DFT results

## orthorhombic Ga₅AlN₆ (gallium aluminum nitride) (Pmm2), point defect Hg_Ga (site 1 of 3), site fraction 1/20
r2SCAN+D3(BJ)-ATM results
substitution energy: 5.55 eV

## trigonal CeH₂P₂O₆ (P3̄m1)
HISS results
calculated band gap: 4.02 eV

## cubic ScRuGa₃ intermetallic (Pm3̄m), point defect Cd_Ga (14-fold site), site fraction 1/18
DFT (LDA) results
density of states within about 0.4 eV of the Fermi level: 0.398 states/eV per atom

## tetragonal TaVAl₆ intermetallic (P4/mmm), point defect Hf_Ta, site fraction 1/4
DFT (r2SCAN) results
density of states within about 0.4 eV of the Fermi level: 0.235 states/eV per atom

## tetragonal Ba₂Au₅Ga intermetallic (I4mm), (100) surface, 9.8 Å slab
DFT (r2SCAN) results
density of states within about 0.2 eV of the Fermi level: 0.377 states/eV per atom

## ZrTiSnSe6 (P3m1), In substituting for Sn, 1 in 4
rev-vdW-DF2 results
density of states within about 0.4 eV of the Fermi level: 0.334 states/eV per atom

## tetragonal Tl₂MnSnTe₄ (thallium manganese tin telluride) (I4̄2m), neutral point defect Te_Sn, cell size N_atoms = 32
N12 results
remark: not the ground state
net spin moment of the cell: 20 μB
largest spin moment on one atom: 4.095 μB

## hexagonal Co₂Sn₃ intermetallic (P6₃/mmc)
DFT (PBEsol) results
density of states within about 0.4 eV of the Fermi level: 0.870 states/eV per atom

## Ta3V2C5 (R-3m), neutral Ta vacancy (site 1 of 2), 40-atom cell, from the pure elements
optB88-vdW results
remark: doubtful: it includes the strain energy of another functional's geometry
formation energy: 4.04 eV

## pyrochlore In₂Si₂O₇
DFT (LDA) results
calculated widest gap near the Fermi level: 1.998 eV
calculated gap between filled and empty levels: 1.998 eV

## tetragonal Bi₂OS₂ (P4/nmm), point defect C_S (4-fold site), C doping level: 12.5%
DFT (LDA) results
remark: doubtful: the moment doesn't fit the electron count, so bands are partly filled on this k-mesh
calculated gap between filled and empty levels: 0.000 eV

## monoclinic AgNCO (P2₁/m), point defect Ge_Ag, site fraction 1/8
DD-r2SCANH results
remark: doubtful
calculated widest gap near the Fermi level: 2.308 eV

## tetragonal Ga₂GeTe(110) slab (I4̄2d), 12.6 Å slab
hybrid DFT (HSE06) results
ionization potential: 4.94 eV

## orthorhombic Ba₆Mg₅Ag intermetallic (Cmmm), (010) surface, 9.0 Å slab
hybrid DFT (HSE06) results
calculated band gap: 0.00 eV

## marcasite FeS2 (Pnnm), (100) surface, 11.0 Å film
DFT (LDA) results
work function: 4.97 eV

## L12 Rh₃Ta (Pm3̄m), point defect Mg_Ta, site fraction 1/8
optB88-vdW results
density of states within about 0.4 eV of the Fermi level: 0.681 states/eV per atom

## Ni2Cu2AlIn2 (Amm2)
DFT (PBEsol) results
volume: 13.9 Å³/atom

## tetragonal Mg₄YPt₂ intermetallic (P4₂/mnm), (001) surface, 11.1 Å slab
r2SCAN+D3(BJ)-ATM results
work function: 3.85 eV

## RhCo5Ni2 (Pmmn), neutral Co-on-Ni antisite, 32-atom cell, from the pure elements
DFT (LDA) results
remark: doubtful: it includes the strain energy of another functional's geometry
formation energy: 0.05 eV

## monoclinic Y₅SiSe₅(100) slab (C2/m), 12.1 Å slab
DFT (LDA) results
remark: doubtful: it includes the strain energy of another functional's geometry
surface energy: 1.37 J/m2

## Cs2HgF5 (P4/mmm), In substituting for Hg, 1 in 4
DFT (PBEsol) results
density of states within about 0.4 eV of the Fermi level: 0.313 states/eV per atom

## CuWO4 (P21/c)
hybrid DFT (HSE06) results
remark: not the ground state
calculated widest gap near the Fermi level: 1.970 eV
calculated gap between filled and empty levels: 1.970 eV
largest spin moment on one atom: 0.779 μB
measured: CuWO4 (phase not stated): band gap = 2.3 eV (approximate, n-type); CuWO4 (triclinic cuproscheelite, P-1): ordered moment = 0.67 μB (for Cu)

## hexagonal Ti₄AlSnC₂ (titanium aluminum tin carbide) (P6̄m2), neutral point defect V_Al, relative to the pure elements, supercell of 32 atoms
hybrid DFT (HSE06) results
remark: doubtful: it includes the strain energy of another functional's geometry
formation energy: 3.23 eV

## monoclinic Ta₂NbW₅ intermetallic (P2/m), point defect Hf_Ta (next to 2 Nb, 2 Ta and 4 W), Hf doping level: 12.5%
PBEsol+DMFT results
largest lasting moment of a d shell in the paramagnet: 0.085 μB
largest instantaneous moment of a d shell: 1.710 μB